| Formula | Symmetry | Case | Theory | Remark | Result | expt. |
|---|---|---|---|---|---|---|
| CuNiPd$_2$Sn$_4$ | C2/m | - | SevenNet-l3i5 (machine-learned potential) | - | volume 19.4 Å³/atom | - |
| C14H4S12 | P21 | -1.6% uniaxial strain along [100] | GW (G0W0@r2SCAN) | - | calculated energy gap 2.97 eV | - |
| Al$_2$B$_2$P$_3$Sb | Cm | - | PBEsol | - | longitudinal wave velocity of the polycrystalline aggregate 7.392 km/s; transverse acoustic velocity v$_T$ in polycrystalline form 4.345 km/s; Θ$_D$ (elastic) 553.7 K | - |
| Ga2Se3 | P61 | - | PET-OMat-S (machine-learned potential) | - | volume 26.4 Å³/atom | Ga2Se3 (Cc): volume 24.56 Å³/atom (diffraction) |
| Ni$_4$Pd$_3$Pt | I4/mmm | +1.5% equibiaxial strain in (001) | r2SCAN | - | mean density of states in a window of roughly ±0.2 eV centred on E$_F$ 1.176 states/eV per atom; spin polarization near the Fermi level -76.92 %; highest spin moment of any atom 0.894 Bohr magnetons | - |
| Ag$_2$Al$_2$CoCuTi$_2$ | P$\bar{4}$m2 | - | r2SCAN | doubtful | lowest optical-branch frequency at the BZ center (negative for an imaginary mode) 53.89 cm⁻¹ | - |
| Ba$_2$HfO$_6$Ta | P4/mmm | - | PBEsol+SOC | - | mean density of states in a window of roughly ±0.2 eV centred on E$_F$ 0.229 states/eV per atom | - |
| Cs$_2$F$_2$I$_4$Re | I4/mmm | - | r2SCAN | doubtful | a-axis lattice constant 8.107 Å; c-axis lattice parameter 10.97 Å; avg. NN distance at the Re site (2 neighbors) 1.962 Å | - |
| C$_6$H$_6$IP | P2$_1$/m | at a pressure of 2 GPa | r2SCAN+D3(BJ)-ATM | - | volume 11.5 Å³/atom | - |
| C$_3$Ge$_2$Sn$_3$ | Pm | -0.75% uniaxial strain parallel to [100] | r2SCAN | - | mean density of states in a window of roughly ±0.2 eV centred on E$_F$ 0.042 states/eV per atom; strain energy 0.439 meV per atom; uniaxial stress σ (positive in tension) -0.973 GPa | - |
| InMn$_3$Pd$_4$ | I4/mmm | - | PET-OMat-S (machine-learned potential) | not the ground state | formation energy -0.31 eV atom⁻¹ | - |
| Ti3CrAl2C2 | P3m1 | - | rSCAN | doubtful: it includes the strain energy of another functional's geometry | formation energy -0.63 eV atom⁻¹ | - |
| AgAlSe$_3$Zn | Cc | - | DSH | - | calculated energy gap 2.18 eV | - |
| SnU | R$\bar{3}$m | +1.6% uniaxial strain parallel to [0001] | HSE06 | doubtful: it relaxed to a cell whose proportions differ from the given one's by over 8% | mean density of states in a window of roughly ±0.2 eV centred on E$_F$ 0.578 states/eV per atom; spin polarization near the Fermi level 4.01 %; highest spin moment of any atom 2.043 Bohr magnetons; strain energy 3.118 meV per atom; uniaxial stress σ (positive in tension) 2.354 GPa | - |
| layered perovskite strontium pyroniobate | Cmc2$_1$ | - | r2SCAN | - | distance from Sr to its farthest first-shell neighbor 3.035 Å | - |
| hematophanite (ClFe$_3$O$_8$Pb$_4$) | - | at a pressure of 6 GPa | PBEsol+DMFT | - | maximum dynamically screened moment of a d shell in the paramagnetic state 4.660 Bohr magnetons; maximum equal-time d-shell moment 4.692 Bohr magnetons | - |
| AgCuO2 | P21/c | - | r2SCAN | - | reflectivity R(λ = 589 nm) 47.18 %; refractive index at a wavelength of 589 nm 2.711; extinction coefficient at 589 nm 2.599; refractive index at a wavelength of 193 nm 1.512; extinction coefficient at 193 nm 1.154 | - |
| wurtzite ZnTe | P63mc | - | Stillinger-Weber (force field) | - | lowest optical-branch frequency at the BZ center (negative for an imaginary mode) 58.59 cm⁻¹ | - |
| chalcopyrite CuAlSe2 | I-42d | +3% biaxial strain in the (100) plane, other dimensions held | MS-B86bl | - | orientationally averaged effective hole mass (harmonic average) 0.456 m_0; strain energy 14.97 meV per atom; half-trace of the in-plane stress tensor (compression negative) 3.901 GPa | - |
| AuCd$_3$Cu$_2$Mg$_2$ | C222 | - | PBEsol | - | lowest optical-branch frequency at the BZ center (negative for an imaginary mode) 43.15 cm⁻¹ | - |
| magnesium orthogermanate | P$\bar{3}$m1 | - | PBEsol | - | crystal density 3.991 g/cm³; mean nearest-neighbour distance 1.854 Å; a-axis lattice constant 5.995 Å; c-axis lattice parameter 4.953 Å | Mg2GeO4 (olivine, Pnma): density 4.04 g/cm³ |
| Ag$_8$Al | I4/mmm | - | PET-OMAD-S (machine-learned potential) | without LO-TO splitting | top zone-centre optical mode 198 cm⁻¹ | - |
| AgBC$_4$N$_3$P | R3m | - | PBEsol | - | orientationally averaged effective hole mass (harmonic average) 2.135 m_0 | - |
| BaCu2O2 | I41/amd | - | PBEsol | - | volume 16.1 Å³/atom | volume 16.48 Å³/atom (diffraction) |